Calculated properties

hexagonal intermetallic HfPdGa [P-6m2, hexagonal]
functional: hybrid DFT (HSE06)
cell volume per atom: 17.0 A^3/atom
measured: HfPdGa (P-62c): volume = 16.99 Å³/atom (293 K, diffraction)

Ag7P [Fm-3m]
functional: PET-MAD-S 1.6 (machine-learned potential)
VRH shear modulus G: 26.27 GPa
E_VRH: 71.61 GPa
elastic stiffness coefficient c11: 105.7 GPa
elastic stiffness coefficient c12: 77.67 GPa
elastic stiffness coefficient c44: 39.98 GPa
Poisson's ratio νH in the Hill approximation: 0.363

SC16 gallium monoarsenide, uniaxial strain ∥ [001]: +3%
functional: DFT-PBEsol
minimum optical phonon frequency ω_min at the Γ point (imaginary modes negative): 60.37 1/cm

CaAg2In [P4/mmm]
functional: DFT (r2SCAN)
cell volume per atom: 22.2 A^3/atom

monoclinic osmium oxide Os2O5 [C2/m, monoclinic]
functional: DFT-PBEsol
density of states N(E) averaged over approximately EF ± 0.2 eV: 0.354 states/eV per atom

cubic rubidium potassium sodium antimonide RbKNaSb [F-43m, cubic]
functional: DFT (LDA)
VRH shear modulus G: 10.44 GPa
E_VRH: 26.72 GPa
elastic stiffness coefficient c11: 32.07 GPa
elastic stiffness coefficient c12: 14.31 GPa
elastic stiffness coefficient c44: 11.62 GPa

CeNiO3 [R-3c]
functional: DFT (r2SCAN)
remark: doubtful
cell volume per atom: 11.4 A^3/atom

LiAlS2 [P-4m2]
functional: DFT (LDA)
enthalpy of formation: -1.42 eV atom⁻¹

Ta2NbIr [P42/mmc]
functional: MS-PBEl
density of states N(E) averaged over approximately EF ± 0.2 eV: 0.472 states/eV per atom

orthorhombic potassium strontium iodide KSrI3 [Cmcm, orthorhombic]
functional: DFT (r2SCAN)
cell volume per atom: 44.2 A^3/atom

tetragonal titanium arsenide Ti2As [P4/nmm, tetragonal]
functional: DFT (r2SCAN)
remark: without LO-TO splitting
highest-frequency Γ mode without LO–TO splitting: 390 1/cm

tetragonal intermetallic Ti6Nb4CoPd [I4/mmm, tetragonal]
functional: MS0
density of states N(E) averaged over approximately EF ± 0.4 eV: 1.269 states/eV per atom

WSSe [R3m], +1% biaxial strain in the (0001) plane
functional: r2SCAN+D3(BJ)
cell volume per atom: 19.4 A^3/atom

cubic lithium zirconium rhodium germanide LiZrRhGe [F-43m, cubic]
functional: DFT-PBEsol
minimum optical phonon frequency ω_min at the Γ point (imaginary modes negative): 178.4 1/cm
average high-frequency dielectric constant: 17.75
n_avg (long-wavelength limit, mean over directions): 4.213
birefringence Δn (ne − no): 0.000

antiperovskite Ca3SnO [Pm-3m, cubic], +2.25% (110) biaxial strain, out-of-plane dimension fixed
functional: DFT-PBEsol
remark: without LO-TO splitting
highest-frequency Γ mode without LO–TO splitting: 280 1/cm

hexagonal niobium(II) sulfide [P-6m2, hexagonal]
functional: DFT (r2SCAN)
minimum optical phonon frequency ω_min at the Γ point (imaginary modes negative): 351.0 1/cm

tetragonal ordered Mg0.4Cd0.6S [I-4m2, tetragonal]
functional: DFT (r2SCAN)
remark: without LO-TO splitting
highest-frequency Γ mode without LO–TO splitting: 388 1/cm

tetragonal hafnium ruthenium cobalt phosphide HfRuCoP2 [I-4m2, tetragonal]
functional: DFT-PBEsol
in-plane ρλ product: 15.95 10⁻¹⁶ Ω m²
ρ0λ along c: 8.439 10⁻¹⁶ Ω m²
Poisson's ratio νH in the Hill approximation: 0.321
longitudinal sound velocity vl (polycrystalline): 5.973 km/s
isotropic aggregate VS: 3.064 km/s
elastic Debye temperature θD: 431.7 K

alpha-stannous sulfide, +3% (001) biaxial strain, out-of-plane dimension fixed
functional: GW (G0W0 from r2SCAN)
computed band-gap energy: 1.91 eV
measured: unstrained SnS (Pnma): band gap = 1.1 eV

orthorhombic ordered Cs0.5Rb0.5Mg0.25Cd0.75P [Fmm2, orthorhombic]
functional: DFT-PBEsol
remark: doubtful
average high-frequency dielectric constant: 8.201
n_avg (long-wavelength limit, mean over directions): 2.864

monoclinic LuHOSe [P2_1/m, monoclinic]
functional: DFT (r2SCAN)
static relative permittivity: 12.8

cubic copper zinc telluride CuZn3Te4 [P-43m, cubic]
functional: HISS
computed band-gap energy: 0.00 eV

tetragonal lanthanum osmium aluminum boride LaOs2Al2B [P4/mmm, tetragonal]
functional: PET-OMat-S (machine-learned potential)
minimum optical phonon frequency ω_min at the Γ point (imaginary modes negative): 76.17 1/cm

tetragonal ordered Ge0.25Si0.75 [P-4m2, tetragonal]
functional: GFN1-xTB (tight binding)
cell volume per atom: 22.6 A^3/atom

monoclinic K2ThGeSeS3 [Pm, monoclinic]
functional: PET-OMat-S (machine-learned potential)
minimum optical phonon frequency ω_min at the Γ point (imaginary modes negative): -94.02 1/cm

monoclinic lithium cobalt tin oxide Li2CoSnO4 [P2/m, monoclinic]
functional: hybrid DFT (HSE06)
mean interatomic distance between lithium and its 6 nearest neighbouring atoms: 2.199 Å

cubic RhAsSe [P2_13, cubic], under 20 GPa pressure
functional: PBEsol+DMFT
largest persistent d-electron local moment in the paramagnet: 0.000 Bohr magnetons
max. instantaneous d moment: 1.161 Bohr magnetons

GaAl3As4 [I-42m]
functional: DFT (LDA)
cell volume per atom: 22.3 A^3/atom

tetragonal tin lead silicide Sn2PbSi [I-42d, tetragonal], uniaxial strain ∥ [110]: +1%
functional: MACE-MPA-0 (machine-learned potential)
minimum optical phonon frequency ω_min at the Γ point (imaginary modes negative): 24.09 1/cm

cubic intermetallic YNi4In [F-43m, cubic]
functional: DFT-PBEsol
density of states N(E) averaged over approximately EF ± 0.2 eV: 0.695 states/eV per atom

monoclinic Ge2O3 [P2_1/c, monoclinic]
functional: BLYP
average high-frequency dielectric constant: 5.550
n_avg (long-wavelength limit, mean over directions): 2.356

orthorhombic Rh3Pd3Zn3InGa2 [Cmm2, orthorhombic], under 4 GPa pressure
functional: rMS-RPBEl
density of states N(E) averaged over approximately EF ± 0.4 eV: 0.329 states/eV per atom